Calculated properties

compound  space group  system  theory  remark  energy of formation [eV/atom]  measured
Hf2ZrNi3PdAs4  Cm  -  optB88-vdW  doubtful: it includes the strain energy of another functional's geometry  -0.64  -
tetragonal IrRhCoAl$_3$  P4mm  -  r²SCAN  -  -0.93  -
tetragonal Ti$_2$Cr  I4/mmm  -  PET-OMat-S (machine-learned potential)  -  0.03  -
monoclinic ordered Hf$_{0.6}$Zr$_{0.4}$S$_{1.8}$Te$_{0.2}$  Cm  two-dimensional structure, 1 layer  rVV10  -  -1.52  -
tetragonal Cu$_2$ZnCl$_4$  I$\bar{4}$2m  -  r²SCAN  -  -0.90  -
ThCr2Si2-type HoFe₂Si₂  -  -  MACE-MPA-0 (machine-learned potential)  -  -0.68  -
hexagonal Bi$_2$Si$_3$O$_9$  P6$_3$/m  -  SevenNet-0 (machine-learned potential)  -  -2.31  -
tetragonal SrZn$_4$Ge$_3$  P4/mmm  -  BEEF-vdW  doubtful: it includes the strain energy of another functional's geometry  -0.18  -
cubic PdCuZnAl  F$\bar{4}$3m  -  GGA-PBEsol  -  -0.46  -
monoclinic CdSbSe$_2$I  C2/m  -  PET-OMAD-S (machine-learned potential)  -  -0.45  -
monoclinic ordered Cd$_{0.4}$Zn$_{0.6}$S$_{0.2}$Se$_{0.8}$  C2  -  r2SCAN+D4  doubtful: it includes the strain energy of another functional's geometry  -0.82  -
rhombohedral InGa$_4$NAs$_4$  R3m  -  DFT-LDA  doubtful: it includes the strain energy of another functional's geometry  -0.26  -
tetragonal CsRb$_2$TcO$_4$  I$\bar{4}$2m  -  MACE-MPA-0 (machine-learned potential)  -  -1.65  -
monoclinic SrMg$_2$I$_6$  C2/m  -  SevenNet-l3i5+D3(BJ) (machine-learned potential)  -  -1.55  -
tetragonal ordered Cd$_{0.5}$Zn$_{0.5}$PbAs$_2$  I$\bar{4}$  -  r²SCAN  -  -0.10  -
orthorhombic AuCu$_2$Sn  Amm2  -  GGA-PBEsol  -  -0.02  -
monoclinic NbW$_4$S$_5$Se$_5$  Cm  -  rev-vdW-DF2  doubtful: it includes the strain energy of another functional's geometry  -0.82  -
monoclinic Ni$_3$CuSn$_3$  Cm  -  DFT-LDA  doubtful: it includes the strain energy of another functional's geometry  -0.14  -
monoclinic NbSn$_2$PtS$_8$  P2/m  -  HSE06+D3(BJ)  doubtful: it includes the strain energy of another functional's geometry  -0.64  -
monoclinic NiAg$_3$Cu$_2$Al$_8$  Pm  -  SevenNet-0 (machine-learned potential)  doubtful: it relaxed to a cell whose proportions differ from the given one's by over 8%  -0.13  -
trigonal BaAl$_2$Ti$_2$O$_8$  P$\bar{3}$  -  r2SCAN+D3(BJ)  -  -3.31  -
tetragonal SrZn$_2$As$_2$  I4/mmm  -  HSE  -  -0.72  -
orthorhombic Te$_2$SeO$_7$  Pmn2$_1$  two-dimensional structure, 1 layer  rVV10  -  -0.81  -
monoclinic Pb$_2$ZnO$_2$Cl$_2$  C2/m  -  vdW-DF-cx  doubtful: it includes the strain energy of another functional's geometry  -1.45  -
monoclinic ScPd$_6$Ga$_2$  C2/m  -  rev-vdW-DF2  doubtful: it includes the strain energy of another functional's geometry  -0.66  -
cubic HfCoNiIn  F$\bar{4}$3m  -  r²SCAN  doubtful  -0.38  -
monoclinic yttrium disulfide  C2/m  -  r²SCAN  -  -2.04  -
tetragonal ordered GaP$_{0.2}$As$_{0.4}$Sb$_{0.4}$  I$\bar{4}$m2  -  r²SCAN  -  -0.33  -
stannite-type Cu₂HgSnTe₄  -  -  SevenNet-l3i5 (machine-learned potential)  -  -0.17  -
triclinic ordered SbTeSe$_{0.75}$S$_{0.25}$  P1  -  HSE  doubtful: this method may have relaxed the cell to another structure than the given one  -0.14  -
L12 ytterbium trialuminide  -  -  r2SCAN+D3(BJ)+SOC  doubtful: it includes the strain energy of another functional's geometry  -0.42  formation enthalpy = -130 kJ/mol (give or take 0.021, by direct calorimetry)
tetragonal Zr$_2$PtGe$_2$  P4/mbm  -  GGA-PBEsol  -  -0.91  -